DFT results

* Sc4Al3N7 (space group R3m): DFT (PBEsol) lowest optical phonon at the zone centre (negative if imaginary) 98.63 cm⁻¹
* cubic Cu2O (space group #224), -1.5% (111) biaxial strain: SCAN+rVV10 volume 13 Å³/atom; vs experiment: unstrained Cu2O (Pn-3m): volume = 12.97 Å³/atom (diffraction)
* Al4TiGeO10 (space group Amm2), on the lattice of Al4HfTiO10: DFT (PBEsol) (remark: without LO-TO splitting) top optical phonon 825 cm-1
* tetragonal NaAg3Cl3Br (space group #123): DD-r2SCANH theoretical band gap 3.3 eV